Computed values

Calculations on ordered PbZr0.5Ti0.5O3 in Amm2 with r2SCAN meta-GGA yield a volume of 13.8 Å³/atom.
With r²SCAN+U, we obtain for LiNbO3-type MgTiO3 a volume of 10.2 Å³/atom. Experiment gives MgTiO3 (R-3) a volume of 10.25 Å³/atom (diffraction).
Calculations on MnSi6C5N2 in Cmc21 with r2SCAN meta-GGA yield a volume of 10.4 Å³/atom.
With GGA-PBEsol, we obtain for D019 Ti3In a volume of 17.5 Å³/atom.
Calculations on KB4N4 in R3m with r²SCAN+rVV10 yield a volume of 17.9 Å³/atom.
With r²SCAN+U, we obtain for NiPd4O5 in Ama2 a volume of 12.2 Å³/atom.
With r2SCAN meta-GGA, we obtain for Co4AlSi6P in P-43m a volume of 12.7 Å³/atom.
Calculations on MgAl2Te4 in I-4 with r²SCAN+rVV10 yield a volume of 32.2 Å³/atom.
Calculations on YThB5 in P21/c with r2SCAN meta-GGA yield a volume of 13.0 Å³/atom.
With r2SCAN meta-GGA, we obtain for Li2CuTaS4 in P-42m a volume of 25.3 Å³/atom.
With PBE0, we obtain for BaSr7Ga4Nb4O24 in P3m1 a volume of 12.6 Å³/atom.
Calculations on Pd5CuZnH3 in I4mm with r²SCAN+rVV10 yield a volume of 10.5 Å³/atom.
With HSE06 hybrid DFT, we obtain for HgZnS2 in R3m a volume of 22.8 Å³/atom.
Calculations on K3Ga3Sn12Ge8 in Pm-3n with r2SCAN meta-GGA yield a volume of 29.6 Å³/atom.
Calculations on MgBe4S5 in I-4 with r²SCAN+rVV10 yield a volume of 15.8 Å³/atom.
Calculations on L12 Pd3Sn in Pm-3m with r2SCAN meta-GGA yield a volume of 16.0 Å³/atom. In the lab, it shows a volume of 15.71 Å³/atom (diffraction).